Simulation summary

With PET-MAD-S 1.6 (machine-learned potential), we obtain for GaAl3Sb4 in Amm2 a volume per atom of 29 Å³ per atom.
Calculations on ZnPt₂Ba₂ in R3̄m, #166 with DFT-PBEsol yield a volume per atom of 33 Å³ per atom.
Calculations on InP2O4Br in P4/mmm with DFT (LDA) yield a volume per atom of 12 Å³ per atom.
Calculations on Hg₂LiBSe₄ in I4̄, #82 with WC yield a volume per atom of 23 Å³ per atom.
With PET-MAD-S 1.6 (machine-learned potential), we obtain for SrMgLaIn in P4mm a volume per atom of 33 Å³ per atom.
With DFT-r2SCAN, we obtain for CdInGaTe4 in I-4 a volume per atom of 34 Å³ per atom.
Calculations on Zn₂Pd₄TiTa in Cmmm, #65 with DFT-r2SCAN yield a volume per atom of 15 Å³ per atom.
Calculations on A15 IrV₃ (ε_[001] = -3%, uniaxial) with BEEF-vdW yield a volume per atom of 13 Å³ per atom. Experiment gives unstrained IrV3 (Pm-3n) a volume of 13.70 Å³/atom (diffraction).
With DFT (LDA), we obtain for BiSb₃S₆ in Cm, #8 (P = 1 GPa) a volume per atom of 23 Å³ per atom.
With DFT-r2SCAN, we obtain for ordered Si₀.₅Ge₀.₅ in P3m1, #156 a volume per atom of 21 Å³ per atom.
With DFT-r2SCAN, we obtain for RbCsGeF₄Br₂ in I4̄m2, #119 a volume per atom of 27 Å³ per atom.
Calculations on AlCu₅Ag₂ in I4/mmm, #139 with MACE-MPA-0 (machine-learned potential) yield a volume per atom of 14 Å³ per atom.
Calculations on Rh3CoGa2 in P2/m with optPBE-vdW yield a volume per atom of 14 Å³ per atom.
Calculations on antifluorite dilithium oxide (ε_[001] = +0.5%, uniaxial) with PET-MAD-S 1.6 (machine-learned potential) yield a volume per atom of 8 Å³ per atom. Measurements on unstrained Li2O (Fm-3m) find a volume of 8.19 Å³/atom (diffraction).
With DFT-PBEsol, we obtain for SnZnAl₂N₄ in Pm, #6 a volume per atom of 12 Å³ per atom.
With DFT-HSE06, we obtain for MgCu2SiSe4 in I-42m a volume per atom of 22 Å³ per atom. Measurements on MgCu2SiSe4 (Pmn21) find a volume of 21.98 Å³/atom (293 K, diffraction).
Calculations on LiRbNa2S2 in P4mm with SOGGA11 yield a volume per atom of 30 Å³ per atom.
With r²SCAN+SOC, we obtain for BiSc₆As₂Se₃ in C2/m, #12 a volume per atom of 21 Å³ per atom.
Calculations on NiAs-type niobium(II) sulfide (NiAs-type input structure) with DFT-r2SCAN yield a volume per atom of 16 Å³ per atom. Measurements on it find a volume of 15.42 Å³/atom (diffraction).
Calculations on AuSiAs in R3m, #160 (ε_[112̄0] = +1.5%, uniaxial) with r²SCAN+SOC yield a volume per atom of 23 Å³ per atom.
With DFT-r2SCAN, we obtain for GaIn₅As₂Sb₄ in C2, #5 a volume per atom of 32 Å³ per atom.
With PET-MAD-S 1.6 (machine-learned potential), we obtain for AlIn₄NSb₄ in R3m, #160 a volume per atom of 30 Å³ per atom.
With CHGNet 0.3.0 (machine-learned potential), we obtain for MoCr₂Nb₂Ta in Cmmm, #65 (under biaxial strain of +1.2% in the (010) plane) a volume per atom of 16 Å³ per atom.
Calculations on PtSnZr₂Se₄Te₄ in Cm, #8 with r²SCAN+D3(BJ) yield a volume per atom of 28 Å³ per atom.